Calculated properties

Co4PtNi2Al (R-3m) | DFT (PBEsol) | computed band-gap energy 0.00 eV
Ge1 P1, sheet, isotropic in-plane strain of -1% | r2SCAN meta-GGA | E_vac − E_VBM 5.88 eV
orthorhombic yttrium scandium indium nitride (YScInN3) (Cmcm) | DFT (PBEsol) | mean atomic volume 12.9 Å^3/atom
tetragonal SrSnO3 | HSE06 hybrid DFT | computed band-gap energy 3.37 eV [measured: SrSnO3 (orthorhombic, Pnma): optical gap = 3.88 eV (powder, UV-Vis reflectance)]
sinoite (Si2N2O), under biaxial strain of +1% in the (100) plane | DFT (PBEsol) | lowest optical-branch frequency at the BZ center (negative for an imaginary mode) 162.9 1/cm | mean clamped-ion dielectric constant 3.385 | long-wavelength refractive index n∞ averaged over polarisation directions 1.840 [measured: unstrained Si2N2O (sinoite, Cmc21): refractive index = 1.74 (at 589 nm, least principal value)]
monoclinic manganese tin molybdenum oxide (Mn2SnMoO7) (Cm), under biaxial strain of +2% in the (001) plane | DFT-LDA | largest Sn–ligand distance in the first coordination shell 2.294 Å | ε⊥ (normal to the (001) plane) -1.928 %
chromium selenide (Cr3Se4), sheet | DFT-LDA | net magnetic moment μ 1.43 Bohr magnetons per atom
trigonal titanium yttrium aluminum oxide (TiYAl2O6) (P-3m1), +2.25% [1-100]/[0001] shear strain | WC (remark: doubtful: the average over energy may be far from the value at the Fermi level itself, and can even change the other way) | DOS near EF (about ±0.2 eV) 0.281 states/eV per atom
orthorhombic ordered KCl0.25Br0.75 (Cmmm) | PET-MAD-S 1.6 (machine-learned potential) (remark: without LO-TO splitting) | highest phonon wavenumber at q = 0 (without LO–TO splitting) 158 1/cm
trigonal Cd2 S2 Se1 Zn1 (P3m1), under biaxial strain of +1.5% in the (0001) plane | HSE06@PBE | computed band-gap energy 1.64 eV
Cu3In2AlO6 (C2/m), +2% biaxial strain in the (001) plane | DFT (PBEsol) | E_strained − E_unstrained 8.073 meV/atom | avg. in-plane stress (+ = tension) 5.155 GPa
monoclinic ordered Sn0.25Si0.5Ge0.25Se2 (P2) | DFT (PBEsol) | average nearest-neighbor distance at the 3-coordinate Se site 2.745 Å
cubic ordered RbTa0.5Nb0.5O3 (Fm-3m) | MACE-MPA-0 (machine-learned potential) | E_f -2.61 eV per atom
La2MnGa10 (I4/mmm) | DFT (PBE) | E_f -0.40 eV per atom
trigonal ordered Sn0.25Si0.75 (P3m1), [11-20] axis strained by +1.6%, remaining dimensions unchanged | DFT-LDA | E_strained − E_unstrained 2.286 meV/atom | uniaxial normal stress (compression negative) 2.107 GPa
orthorhombic magnesium tin nitride (MgSnN2) (Ima2) | DFT (PBE) | computed band-gap energy 0.00 eV [measured: MgSnN2 (alloy, Fm-3m): band gap = 2.3 eV]